First-principles data

- CsFeAlH6 (space group P312, No. 149): r²SCAN density of states effective mass for electrons 2.4 mₑ, effective density of states for electrons at T = 300 K 9.3e+19 cm^-3, spacing of the two lowest CBs 1.18 eV, effective mass (holes) 10 mₑ, hole DOS effective mass 12 mₑ, effective density of states in the valence band at 300 K 1.1e+21 cm^-3
- Sc2PaMoO8 (space group Cmmm, No. 65): r²SCAN hole effective mass along [001] 5.4 mₑ, hole effective mass along the b axis 5.5 mₑ
- BaPt4Sn12 (space group Im-3, No. 204): r²SCAN electronic DOS at the Fermi energy 0.44 per eV per atom
- Sc6MgPt5 (space group Immm, No. 71): r²SCAN average volume per atom 18 A^3/atom
- Ba3TlBr (space group P21/m, No. 11): r²SCAN+rVV10 shear modulus G 8.5 GPa, tensile modulus 21.6 GPa, lateral contraction ratio ν 0.28, volumetric mass density 5.32 g cm⁻³, bulk modulus B 15.0 GPa, universal anisotropy 2.4
- Li2MnVF6 (space group R3, No. 146): r²SCAN+U Curie point 25 K, mean-field critical temperature 35 K, paramagnetic Curie temperature θp -31 K, energy width of the spin-wave spectrum 6.1 meV, spin stiffness D 43 meV Å², A_exch 0.31 pJ/m
- CaZnH4 (space group Cmcm, No. 63): r²SCAN shifted to the HSE06 gap zero-frequency electronic refractive index 1.90, high-frequency dielectric constant ε∞ 3.62, real refractive index (589 nm) 1.96, static electronic birefringence 0.086, optical anisotropy Δn (589 nm) 0.098, Vd 21
- LiSrLa7Co2O16 (space group P1): r²SCAN+U E_hull 22 meV atom⁻¹, volumetric mass density 6.61 g cm⁻³
- BaZn(BO3)F (space group P-6, No. 174): r²SCAN elastic constant C11 154 GPa, elastic constant C12 76.6 GPa, elastic constant C13 61.2 GPa, elastic constant C33 129 GPa, elastic constant C44 23.6 GPa
- TiTa2C2 (space group C2/c, No. 15): r²SCAN ωp 3.65 eV, vF,rms 3.44 ×10⁵ m/s, ρ·λ 14.1 ×10⁻¹⁶ Ω m², ħω_p,min 2.89 eV, ħω_p (max) 4.82 eV, best-axis ρλ 9.20 ×10⁻¹⁶ Ω m²
- LiMn3Se2S4 (space group P-3m1, No. 164): r²SCAN+rVV10 intensity reflection coefficient at 450 nm 36 %, intensity reflection coefficient at 550 nm 40 %, intensity reflection coefficient at 633 nm 40 %, intensity reflection coefficient at 650 nm 40 %
- pyrite-type CdSe2: HSE calculated direct band gap 1.71 eV, bandgap calculated with spin–orbit coupling (SOC) 1.49 eV
- Sr4Cu (space group Pm-3m, No. 221): r²SCAN Cu atomic magnetic moment μ(Cu) -0.04 Bohr magnetons
- Cs2V4O9 (space group P42/m, No. 84): r²SCAN+U EFG tensor eigenvalue Vzz for Cs 1.62 ×10²¹ V/m², asymmetry parameter of the electric field gradient at Cs 0.32, modulus of the cesium nuclear quadrupole coupling e²Qq/h 0.135 MHz, highest Cs NQR frequency 0.029 MHz, EFG tensor eigenvalue Vzz for V 7.24 ×10²¹ V/m², asymmetry parameter of the electric field gradient at V 0.12
- Y2Cu2In (space group P4/mbm, No. 127): r²SCAN EFG tensor eigenvalue Vzz for Y 3.29 ×10²¹ V/m², asymmetry parameter of the electric field gradient at Y 0.84, EFG tensor eigenvalue Vzz for Cu 4.29 ×10²¹ V/m², asymmetry parameter of the electric field gradient at Cu 0.71, modulus of the copper nuclear quadrupole coupling e²Qq/h 22.8 MHz, highest Cu NQR frequency 12.3 MHz
- Y3PtIn5 (space group P-62m, No. 189): r²SCAN wavelength of the dip in R(λ) 490 nm, reflectance at the local minimum of the reflection spectrum 48 %
- CsCuZrBr6 (space group C2, No. 5): HSE calculated VBM–CBM gap 3.0 eV
- SrAgAs (space group P63/mmc, No. 194): HSE calculated direct band gap 0.36 eV, bandgap calculated with spin–orbit coupling (SOC) 0.29 eV, calculated direct band gap with SOC 0.29 eV
- MnSnF6 (space group R-3, No. 148): r²SCAN+U average volume per atom 14 A^3/atom [experiment: volume = 14.93 Å³/atom (diffraction)]
- ZrMn6Fe6 (space group Cm, No. 8): r²SCAN logarithmic derivative of the magnetic moment with respect to volume 0.82, bulk modulus B 113 GPa
- Ba3Sc2NbO9 (space group P-3m1): r²SCAN average Bader volume of Ba 22.0 Å³, average Bader volume of Sc 8.2 Å³, average Bader volume of Nb 8.8 Å³, average Bader volume of O 13.5 Å³
- KFe3(HPO4)2(H2PO4)F2 (space group C2/c, No. 15): r²SCAN+U magnetic moment 0.0 μB per atom
- Bi2TiO5 (space group Cmc21, No. 36): r²SCAN avg. Bader charge (Bi) 1.97 e, avg. Bader charge (Ti) 2.23 e, avg. Bader charge (O) -1.23 e
- Sc2MgPt9 (space group P4/mmm, No. 123): r²SCAN lightness (L*) 81, CIELAB a* -1, b* -7, C* 8
- Sc3Ag2Al (space group P4/mmm, No. 123): r²SCAN (remark: metallic, and in good metals electrons carry most of the heat) K/G 2.21, compressional wave velocity 5.12 km s⁻¹, transverse sound velocity 2.72 km s⁻¹, average speed of sound 3.04 km s⁻¹, TD 335 K, minimum lattice thermal conductivity 0.80 W/(m·K)
- MgCd3Se4 (space group P-43m, No. 215): GW (G0W0 from r²SCAN) calculated direct band gap 2.38 eV, quasiparticle weight at the valence band maximum 0.78, QP weight at the CBM 0.81, bandgap calculated with spin–orbit coupling (SOC) 2.26 eV, calculated direct band gap with SOC 2.26 eV
- Ba3Mn2Ge4O14 (space group C2): r²SCAN+U magnetic moment 0.3 μB per atom
- PrCoGa (space group Pnma): r²SCAN electronic DOS at the Fermi energy 0.55 per eV per atom
- La3Cu4P4F2 (space group I4/mmm, No. 139): r²SCAN Im ε_inter at ħω = 0.5 eV 13, Im ε_inter at ħω = 0.75 eV 13, Im ε_inter at ħω = 1 eV 5.5, Im ε_inter at ħω = 1.25 eV 6.9, Im ε_inter at ħω = 1.5 eV 10, Im ε_inter at ħω = 2 eV 15
- Mn5Si3O12 (space group I41/a): HSE calculated VBM–CBM gap 2.8 eV
- Ba6PtCuAu2 (space group R3): r²SCAN closest Ba–Pt contact distance 3.15 Å, closest Ba–Au contact distance 3.29 Å, closest Ba–Cu contact distance 3.32 Å
- CsNbV2O8 (space group P21/m): r²SCAN energy separation ΔE to the next valence band 0.00 eV